First-principles data

rock-salt CsCl (space group Fm-3m); HSE06@PBE; calculated E_g 6.29 eV [lab value: CsCl (Pm-3m): band gap = 8.0 eV]
Al (space group Fm-3m), +1% biaxial strain in the (110) plane, other dimensions held; PBE+D3(BJ); calculated E_g 0.00 eV [lab value: unstrained Al (Fm-3m): band gap = 0 eV (a metal, no gap)]
Mg1 O2 Zn1 (space group R-3m); r²SCAN+D3(BJ); calculated E_g 3.45 eV [lab value: Mg0.5Zn0.5O (alloy): band gap = 4.5 eV (film)]
w-BN, +1.6% biaxial strain in the (11-20) plane, other dimensions held; HSE06@PBE; calculated E_g 6.55 eV [lab value: unstrained BN (phase not stated): band gap = 6.4 eV (300 K, indirect)]
zinc-blende GaAs (space group F-43m), -1.5% uniaxial strain along [001]; GW (G0W0 from PBEsol); calculated E_g 1.16 eV [lab value: unstrained GaAs (cubic, F-43m): band gap = 1.4 eV (298 K)]
shandite-type Ni₃Sn₂S₂ (space group R-3m), -1.2% uniaxial strain along [0001]; DFT-PBEsol; calculated E_g 0.00 eV [lab value: unstrained Ni3Sn2S2 (R-3m): band gap = 0 eV (metallic, no gap)]
NaCl-type BaSe, -1% biaxial strain in the (001) plane; GW (G0W0 from PBE); calculated E_g 3.04 eV [lab value: unstrained BaSe (Fm-3m): band gap = 3.7 eV]
Al2 Ca1 S4 (space group I-4); DFT-PBEsol; calculated E_g 3.85 eV [lab value: Al2 Ca1 S4 (Fddd): optical gap = 4.83 eV (at 13 K, by optical absorption, on a single crystal)]
C2 Ge1 Si1 (space group P-6m2), -2% uniaxial strain along [1-100]; hybrid DFT (HSE06); calculated E_g 2.15 eV
Cd1 S2 Zn1 (space group R3m); HSE06@PBE; calculated E_g 2.38 eV
Al1 In1 P2 (space group P-4m2); GW (G0W0 from PBE); calculated E_g 2.22 eV [lab value: Al0.5In0.5P (alloy, F-43m): smallest direct gap = 2.61 eV (film, 6e+17 carriers per cm³, p-type cladding layer in laser structure, photoreflectance)]
Hg1 Mg1 S2 (space group P-4m2), -3% uniaxial strain along [001], other dimensions held; GW (G0W0 from PBE); calculated E_g 2.07 eV
alpha-GeTe (space group R3m), -0.8% biaxial strain in the (0001) plane; SCAN; calculated E_g 0.32 eV [lab value: unstrained GeTe (distorted rock salt, R3m): band gap = 0.6 eV]
Zr2Ir (space group I4/mcm); DFT (LDA); calculated E_g 0.00 eV [lab value: band gap = 0 eV (a metal, no gap)]
AlBNP (space group P3m1); DFT (LDA); calculated E_g 1.07 eV
SrHgO2 (space group R-3m), on the lattice of BaHgO2; DFT (LDA); calculated E_g 1.94 eV
anatase-type SnO₂; hybrid DFT (HSE06); calculated E_g 3.29 eV [lab value: SnO2 (phase not stated): band gap = 3.5 eV (approximate value, undoped n-type)]
Cs2AgSbCl6 double perovskite (space group Fm-3m); HSE06@PBE; calculated E_g 2.28 eV
Ca1 Ga1 Ge1 H1 (space group P3m1); DFT (LDA); calculated E_g 0.23 eV
W2Ta (space group I4/mmm), on the lattice of W2Mo; PBE+SOC; calculated E_g 0.00 eV
zinc-blende GaSb, +1% uniaxial strain along [001]; DFT-PBEsol; calculated E_g 0.00 eV [lab value: unstrained GaSb (F-43m): band gap = 0.73 eV (298 K)]
vacancy-ordered double perovskite Cs₂SnBr₆; DFT-PBEsol; calculated E_g 1.26 eV
Ge1 Mo1 W1 (space group R3m); WC; calculated E_g 0.00 eV
Hf2 N2 S1 (space group P-3m1), at 3 GPa; GLLB-SC; calculated E_g 2.03 eV